Q: What does PBEsol give for a 2D slab of HfPtSe₃Te (under an in-plane biaxial strain of +1.6%)?
A: The mean NN distance is 2.577 Å, the vertical distance between the top and bottom atoms is 3.670 Å, the minimum first-shell coordination distance d_min of Se is 2.521 Å and the maximum first-shell bond length around selenium is 2.745 Å.

Task: estimate the PBE+U result for KMn₄O₅F [P4̄m2, tetragonal].
Answer: lattice constant a 4.059 Å and lattice parameter c 8.510 Å

Q: What does Stillinger-Weber (force field) give for CdZn₃S₂Te₂ [P4̄m2, tetragonal] (+1.6% (001) biaxial strain)?
A: The strain energy per atom is 3.861 meV atom⁻¹ and the ⟨σ∥⟩ (tension positive) is 1.489 GPa.

Q: What does r²SCAN+D3(BJ)-ATM give for Ba₃SnTi₂O₉ [P4/mmm, tetragonal] (+1% (100) biaxial strain)?
A: The strain energy per atom is 2.771 meV atom⁻¹ and the ⟨σ∥⟩ (tension positive) is 3.309 GPa.

Q: What does PBEsol give for fcc Sn?
A: The density of states within about 0.2 eV of the Fermi energy is 0.530 states/eV per atom and the mean Fermi speed is 15.04 10⁵ m/s.

Q: What does PBE give for Sr₂ZrSnO₆ [P4/mmm, tetragonal]?
A: The energy difference ΔE with respect to the Amm2 phase is 0.01 meV atom⁻¹.

Q: What does PBE give for Ti2ZrTa2Si5 [R3m]?
A: The density is 6.601 g/cm^3, the mean NN distance is 2.572 Å, the lattice constant a is 3.674 Å, the lattice parameter c is 44.50 Å and the mean distance between the zirconium site and the 6 closest atoms is 2.682 Å.

Q: What does PBEsol give for PbSc₂B₂S₇ [R32, rhombohedral] (remark: doubtful: it includes the strain energy of another functional's geometry)?
A: The ΔHf is -0.84 eV per atom.

Task: estimate the PBEsol result for a 2D slab of Mo₂S₃Se (εxx = +1.5%, other strain components zero, x ∥ shortest lattice vector) (remark: doubtful).
Answer: electron affinity (EA) 3.99 eV

Task: estimate the PET-OMAD-S (machine-learned potential) result for Ti3Ta2 [P3m1] (remark: without LO-TO splitting).
Answer: highest-frequency Γ mode without LO–TO splitting 244 cm-1

Q: What does AM05 give for MoAl₂ [Cmmm, orthorhombic]?
A: The atomic volume is 14.9 A^3/atom.

Task: estimate the CHGNet 0.3.0 (machine-learned potential) result for Cs₂PbSe₃ [C2/m, monoclinic] (external pressure of 3 GPa).
Answer: atomic volume 33.1 A^3/atom

In the lab, unstrained SrC2 (I4/mmm) shows a highest zone-centre phonon of 1850 cm⁻¹ (powder).
Task: estimate the PBE result for tetragonal SrC₂ (+1% strain applied along the [001] axis) (remark: without LO-TO splitting).
Answer: highest-frequency Γ mode without LO–TO splitting 1853 cm-1

As measured, BiScO3 (C2) has a volume of 13.73 Å³/atom (diffraction).
Q: What does PBEsol give for BiScO₃ [P4mm, tetragonal]?
A: The atomic volume is 14.2 A^3/atom.

Q: What does PBEsol give for Zn₂SiGeN₄ [Pc, monoclinic] (remark: without LO-TO splitting)?
A: The highest-frequency Γ mode without LO–TO splitting is 861 cm-1.

Q: What does PBE+D3(BJ) give for HfSnSSe₃ [P3m1, trigonal] (external pressure of 3 GPa)?
A: The atomic volume is 22.5 A^3/atom.

Q: What does PET-OMat-S (machine-learned potential) give for Ag₅NiSn₂ [Pm, monoclinic] (+1.2% (100) biaxial strain)?
A: The strain energy per atom is 1.524 meV atom⁻¹ and the ⟨σ∥⟩ (tension positive) is 1.110 GPa.

Task: estimate the GFN1-xTB (tight binding) result for Al₄PAs₃ [Pmm2, orthorhombic] (+3% (001) biaxial strain).
Answer: atomic volume 22.0 A^3/atom

Q: What does SevenNet-l3i5 (machine-learned potential) give for PtNiSi2 [Pmn21] (-0.8% biaxial strain in the (100) plane)?
A: The atomic volume is 13.7 A^3/atom.

Task: estimate the PBE result for Ta₂NbMoC₄ [Cm, monoclinic].
Answer: lattice constant a 10.40 Å, unit cell dimension b 3.143 Å, lattice parameter c 5.489 Å, density 11.26 g/cm^3, mean NN distance 2.199 Å and conventional-cell β 100.1 deg

Task: estimate the r2SCAN result for MgNb₃ [Pm3̄m, cubic] (remark: doubtful: it includes the strain energy of another functional's geometry).
Answer: ΔHf 0.28 eV per atom

Task: estimate the MACE-MPA-0 (machine-learned potential) result for Hf₂TiCrN₄ [P2/m, monoclinic] (-1.5% (100) biaxial strain).
Answer: strain energy per atom 5.867 meV atom⁻¹ and ⟨σ∥⟩ (tension positive) -6.043 GPa

Task: estimate the PBE result for WTi2V2C5 [R3m] (+2.4% biaxial strain in the (0001) plane).
Answer: density of states within about 0.2 eV of the Fermi energy 0.379 states/eV per atom, strain energy per atom 20.04 meV atom⁻¹ and ⟨σ∥⟩ (tension positive) 13.15 GPa

Q: What does LDA give for a 2D slab of BiSb₃Te₆?
A: The electron affinity (EA) is 4.49 eV.